Computed values

DD-RSH-CAM with spin-orbit coupling run on NbBr5 [P-1], at the r2SCAN+rVV10 geometry finished: calculated E_g^dir = 3.15 eV
vdW-DF3-opt2 run on SmCrO3 [Pnma] (remark: 4f levels left out) finished: calculated E_g^dir = 1.45 eV
r²SCAN-L run on orthorhombic GeS finished: calculated E_g^dir = 1.33 eV; vs experiment: smallest direct gap = 1.6 eV (single crystal, room-temperature absorption)
r²SCAN0 run on CaSiN2 [Pbca] finished: calculated E_g^dir = 5.85 eV; vs experiment: optical gap = 4.16 eV (orthorhombic, powder, diffuse reflection spectrum)
HSE06 run on CrF3 [R-3c] finished: calculated E_g^dir = 5.22 eV
r²SCAN0 run on BaCuB2O5 [C2] finished: calculated E_g^dir = 5.86 eV
an optimally tuned hybrid run on jeppeite (K2Ti6O13), using the r²SCAN-relaxed structure finished: calculated E_g^dir = 4.88 eV; vs experiment: band gap = 3.5 eV (powder)
G0W0@r²SCAN run on CsSbS2 [P21/c], at the r2SCAN+rVV10 geometry finished: calculated E_g^dir = 3.31 eV
revPBE+D3 run on CoSb3 [Im-3] finished: calculated E_g^dir = 0.32 eV; vs experiment: band gap = 0.23 eV (skutterudite)
HSE06 run on α-SrTa2O6 finished: calculated E_g^dir = 4.82 eV; vs experiment: band gap = 4.4 eV (orthorhombic)
HSEsol run on HoPO4 [I41/amd] (remark: 4f levels left out) finished: calculated E_g^dir = 8.13 eV
r²SCANh run on Cs2SO4 [Pnma] finished: calculated E_g^dir = 6.94 eV
an optimally tuned hybrid run on hexagonal Pr2O3, using the r²SCAN-relaxed structure (remark: 4f levels left out) finished: calculated E_g^dir = 6.09 eV
CAM-B3LYP run on FeI2 [P-3m1], using the Hubbard-U-corrected r2SCAN-rVV10 structure finished: calculated E_g^dir = 5.59 eV
r²SCANh run on rhombohedral V2O3 finished: calculated E_g^dir = 1.50 eV; vs experiment: V2O3 (monoclinic, C2/c): optical gap = 0.66 eV (low-temperature insulating phase)
HSE06+D3 run on KBH4 [P42/nmc] finished: calculated E_g^dir = 7.37 eV